DFT results

Crystal & Space group & Case & Functional & Remark & Result & measured \\
\hline
Sr4RhSbO8 & C2/m & +0.75% uniaxial strain along [010] & PBEsol & - & strain-induced change in total energy 0.559 meV per atom; tension-positive uniaxial stress 1.664 GPa & - \\
MoSSe & - & sheet, +2% biaxial strain in its plane & HSE06@PBE & doubtful & ionization energy 6.1 eV & - \\
Ba2SnTiO6 & Fm-3m & +2% biaxial strain in the (001) plane & PBE & doubtful & static dielectric constant ε0 61 & - \\
Fe2CoNi & P4/mmm & +0.5% biaxial strain in the (100) plane & PBEsol & - & theoretical band gap Eg 0.0 eV & - \\
Cd4Se3Te & P3m1 & +3% uniaxial strain along [0001] & LDA & - & lowest zone-center optical phonon frequency (negative if imaginary) 25.65 1/cm & - \\
CuAuClI & Pmm2 & - & PBE+D3(BJ) & - & enthalpy of formation -0.1 eV per atom & - \\
ordered HfSn0.5Ge0.5O4 & Immm & at 7.5 GPa & MACE-MPA-0 (machine-learned potential) & - & lowest zone-center optical phonon frequency (negative if imaginary) 46.44 1/cm & - \\
NaMnO2 & P-1 & - & PBE+U & - & maximum spin magnetic moment on a single atom 3.802 μ_B & ordered moment 2.92 μB (for Mn, neutron powder diffraction) \\
Cs2PbSnI6 & P4/m & - & LDA & - & theoretical Eg^dir 0.568 eV & CsPb0.5Sn0.5I3 (alloy, Pnma): band gap 1.34 eV (film, optical absorption) \\
SiTi & I-4m2 & - & PBEsol+SOC & - & electronic DOS in a window of about ±0.2 eV centered on the Fermi energy 0.422 states/eV per atom; mean carrier speed at the Fermi energy 3.864 10⁵ m/s & - \\
Ti2NbN3 & I4/mmm & - & r2SCAN & - & electronic DOS in a window of about ±0.2 eV centered on the Fermi energy 0.426 states/eV per atom & - \\
PtZnO2 & P4/nmm & -1.5% biaxial strain in the (001) plane & rev-vdW-DF2 & doubtful & reciprocal of the direction-averaged inverse hole effective mass 0.373 m_e & - \\
ScHf2TaO8 & I-4 & +3% biaxial strain in the (001) plane, other dimensions held & PBEsol & without LO-TO splitting & highest phonon wavenumber at q = 0 (without LO–TO splitting) 769 1/cm & - \\
SrBiCuS3 & Cmcm & - & PBEsol & - & mean atomic volume 22 Å3/atom & - \\
Hf2ZrC3 & P-3m1 & - & PBE & - & lattice parameter along the a axis 3.304 Å; unit-cell parameter c 8.092 Å; crystal density 10.51 g/cm^3; average nearest-neighbor distance ⟨dNN⟩ 2.334 Å & - \\
ordered InP0.6As0.4 & I-4m2 & - & SCAN & - & mean atomic volume 27 Å3/atom & - \\
NbSSe & P-6m2 & -1.5% uniaxial strain along [0001] & PBE+D3(BJ) & - & lattice parameter along the a axis 3.364 Å; unit-cell parameter c 23.34 Å; crystal density 5.923 g/cm^3; average nearest-neighbor distance ⟨dNN⟩ 2.516 Å; minimum first-shell coordination distance d_min of Nb 2.461 Å; largest Nb–ligand distance in the first coordination shell 2.593 Å & - \\
SbBAs2 & P-3m1 & - & LDA & - & mean atomic volume 19 Å3/atom & - \\
InSn & P6_3/mmc & - & PBEsol & without LO-TO splitting & highest phonon wavenumber at q = 0 (without LO–TO splitting) 126 1/cm & - \\
TaVO5 & P2/m & +2% biaxial strain in the (001) plane & PBEsol & - & strain-induced change in total energy 1.732 meV per atom; average in-plane stress (tensile positive) 1.114 GPa & - \\
NiCuAl2 & P4/mmm & +3% uniaxial strain along [001] & PBEsol & - & electronic DOS in a window of about ±0.2 eV centered on the Fermi energy 0.228 states/eV per atom; mean carrier speed at the Fermi energy 9.150 10⁵ m/s; tension-positive uniaxial stress 2.193 GPa & - \\
Mg2STe & P3m1 & - & HSE06 & - & theoretical band gap Eg 2.3 eV & - \\
ordered Mg0.5Zn0.5GeO3 & R3 & at 6 GPa & HSE06@PBE & - & theoretical band gap Eg 5.2 eV & - \\
PdAu6BiIn2 & P3m1 & - & AM05 & doubtful: it includes the strain energy of another functional's geometry & enthalpy of formation 0.0 eV per atom & - \\
Ti3AlSi2 & P6_3/mmc & - & PET-MAD-S 1.6 (machine-learned potential) & - & incompressibility 110 GPa & - \\
c-Si & - & - & PBE & - & mean atomic volume 20 Å3/atom & volume 20.02 Å³/atom (diffraction) \\
TiTaO4 & I4_1md & - & PET-OMat-S (machine-learned potential) & - & mean atomic volume 11 Å3/atom & - \\
ordered In0.5Ga0.25Al0.25N & P3m1 & -0.5% biaxial strain in the (0001) plane & LDA & - & reciprocal of the direction-averaged inverse hole effective mass 0.290 m_e & - \\
HfPtSe2Te2 & - & sheet & LDA & doubtful & ionization energy 5.0 eV & - \\
PtNi3Si4 & Pmc2_1 & -3% biaxial strain in the (001) plane & PBE & doubtful & strain-induced change in total energy 21.19 meV per atom & - \\
KLaSn2O6 & Amm2 & +1% biaxial strain in the (010) plane & PBE & - & lattice parameter along the a axis 8.349 Å; b-axis lattice constant 5.759 Å; unit-cell parameter c 5.853 Å; crystal density 6.034 g/cm^3; average nearest-neighbor distance ⟨dNN⟩ 2.210 Å; minimum first-shell coordination distance d_min of K 2.880 Å & - \\
MnFeNi6 & P4/mmm & +1.5% biaxial strain in the (001) plane & LDA & - & net magnetization 1.2 Bohr magnetons per atom & - \\